Task: estimate the PBE result for Mn3GaN (R-3m).
Answer: volume 11.0 Å³/atom
As measured, Mn3GaN (Pm-3m) has a volume of 11.85 Å³/atom (diffraction).

Q: What does r2SCAN give for CuBe4Al (F-43m)?
A: The volume is 9.5 Å³/atom.

Q: What does r2SCAN give for GdHg4Cd3 (Im-3m)?
A: The largest atomic moment is 7.37 μB, the magnetisation is 0.49 T, the size of the spin polarisation at Fermi level is 0.0 % and the lead of parallel spins over the best other order is 51 meV per magnetic atom.

Q: What does r2SCAN give for 2H-NbS2 (P63/mmc)?
A: The largest atomic moment is 0.44 μB, the magnetisation is 0.00 T and the lead of parallel spins over the best other order is -6 meV per magnetic atom.

Q: What does HSE06 give for Li2Ni2TeO6 (Cm)?
A: The formation energy is -1.55 eV/atom.

Q: What does r2SCAN+rVV10 give for K6Si2OS6 (P2_1/c)?
A: The bulk modulus is 26 GPa.

Task: estimate the r2SCAN result for Ra3Fe4O8Cl2 (C2/m).
Answer: volume 18.6 Å³/atom

Task: estimate the r2SCAN result for TaVC2 (I4_1/amd).
Answer: largest atomic moment 0.82 μB, magnetisation 0.00 T, size of the spin polarisation at Fermi level 0.0 % and lead of parallel spins over the best other order -54 meV per magnetic atom

Q: What does r2SCAN+rVV10 give for BaF2 (P63/mmc)?
A: The magnetic moment is 0.00 μB/atom.

Q: What does r2SCAN give for LaEu2NbO6 (P2_1/c)?
A: The shear modulus is 52 GPa and the Young's modulus is 138 GPa.

Q: What does HSE06 give for SrMg(CO3)2 (R-3)?
A: The formation energy is -2.24 eV/atom.

Q: What does r2SCAN give for NbMnH7 (C2/c)?
A: The volume is 9.8 Å³/atom.

Task: estimate the HSE06 result for Na3As-type Rb3Sb.
Answer: magnetic moment 0.00 μB/atom

Task: estimate the PBE result for CaZnAsH (P3m1).
Answer: magnetic moment 0.00 μB/atom

Task: estimate the r2SCAN+U result for BaCo2O4 (Cmce).
Answer: formation energy -1.63 eV/atom

Task: estimate the PBE result for NaZnGe (P63/mmc).
Answer: calculated band gap 0.00 eV

Task: estimate the r2SCAN result for RbSnI3 (Pm-3m).
Answer: volume 47.7 Å³/atom
Measurements on RbSnI3 (Pnma) find a volume of 41.84 Å³/atom (diffraction).

Task: estimate the r2SCAN result for Mn3Cu3GeAs2 (P-62m).
Answer: density 7.20 g/cm³, cohesive energy 3.64 eV/atom and states at Fermi level 0.29 per eV per atom

Task: estimate the r2SCAN+rVV10 result for Na2PdS2 (Cmc2_1).
Answer: volume 19.6 Å³/atom

Q: What does r2SCAN give for Mn3V2O8 (C2/m)?
A: The density is 4.77 g/cm³ and the cohesive energy is 5.53 eV/atom.

Task: estimate the PBE+U result for LiCrVO3 (C2/m).
Answer: formation energy -2.27 eV/atom

Task: estimate the r2SCAN result for MgCo6B6 (Cmmm).
Answer: calculated band gap 0.00 eV

Q: What does PBE give for KPbAs (P6_3mc)?
A: The volume is 34.7 Å³/atom.

Task: estimate the r2SCANh result for YBS3 (P21).
Answer: formation energy -1.42 eV/atom